Simulation summary

| formula | space group | system | method | result | lab value |
|---|---|---|---|---|---|
| orthorhombic Al2 B2 Re1 W1 | Amm2, No. 38 | point defect H<sub>i</sub> | r2SCAN | H binding energy (one added atom) -1.46 eV; relaxation volume of one H interstitial 2.9 Å³; ΔM<sub>tot</sub> of the cell on adding one H atom 0.00 Bohr magnetons | - |
| monoclinic Cu3 Hf5 In3 Pt2 Sn2 | Cm, No. 8 | - | r2SCAN+rVV10 | net magnetic moment μ 0.00 Bohr magnetons per atom | - |
| monoclinic Hf3 Lu8 Se18 | Cm, No. 8 | - | HSE06 | theoretical band gap E<sub>g</sub> 1.08 eV | - |
| Ba2Sr2NiFeMo2O12 | Pmmm | - | r2SCAN+U | net magnetic moment μ 0.00 Bohr magnetons per atom | - |
| cubic Be15 Co8 Ti6 | Fm-3m, No. 225 | (331)-oriented surface | r2SCAN | surface energy per unit area 2.56 J/m2 | - |
| rhombohedral In2 N2 Zr3 | R-3m, No. 166 | - | r2SCAN | formation energy per atom -1.19 eV/atom | - |
| zircon-type HfSiO<sub>4</sub> | - | - | HSE06 | theoretical band gap E<sub>g</sub> 7.24 eV | HfSiO4 (amorphous): band gap 6.0 eV |
| BiFeO3 | P4mm | - | r2SCAN+U+rVV10 | average volume per atom 13.1 Å³ per atom | BiFeO3 (R3c): volume 12.36 Å³/atom (296 K, diffraction) |
| tetragonal Ba3 O10 Ru1 Sn2 Sr1 | P4/nmm, No. 129 | - | r2SCAN | formation energy per atom -2.39 eV/atom | - |
| clinopyroxene CaFeGe<sub>2</sub>O<sub>6</sub> | - | - | r2SCAN+U | mass per unit volume 4.60 g cm⁻³; energy above the convex hull of competing phases 6 meV/atom | - |
| rhombohedral Sc2 Se2 Te1 | R-3m, No. 166 | - | r2SCAN+rVV10 | average volume per atom 25.8 Å³ per atom | - |
| hexagonal N1 Ru1 W2 | P-6m2, No. 187 | - | r2SCAN | formation energy per atom -0.27 eV/atom | - |
| hexagonal Al1 Ba1 O6 Sr1 Ta1 | P6<sub>3</sub>/mmc, No. 194 | (11-20)-oriented surface | r2SCAN | surface energy per unit area 1.52 J/m2 | - |
| triclinic Gd1 O28 Sn2 Ta1 V8 | P-1, No. 2 | - | r2SCANh | theoretical band gap E<sub>g</sub> 3.80 eV | - |
| LiAgCdGeS4 | I-4 | - | r2SCAN | hydrogenic donor ionization energy E<sub>D</sub> 55.4 meV; effective Bohr radius of a hydrogenic donor 15.6 Å; static dielectric constant for point-charge screening 8.4 | - |
| orthorhombic Ca9 Na2 O4 Sn3 | Cmmm, No. 65 | (010)-oriented surface | r2SCAN | nitrogen adsorption energy calculated with the r²SCAN functional 0.11 eV | - |